DFT results

[PBEsol] rock-salt TaC, at 3 gigapascals: bulk elastic modulus = 359 GPa [experiment: TaC (Fm-3m) at ambient pressure: bulk modulus 344 GPa (room-temperature experiment of Brown et al. 1966)]
[WC] InAl3P2As2 (Pmm2): hole effective mass (harmonic mean over directions) = 0.245 m_e
[PBE] Ti2HfCN2 (Imm2): density of electronic states g(E) within roughly 0.2 eV on either side of the Fermi level = 0.363 states/eV per atom
[PBEsol] ZrSiO4 (Cmmm, orthorhombic): V/N = 10.3 Å³/atom [experiment: ZrSiO4 (I41/amd): volume 10.91 Å³/atom (diffraction)]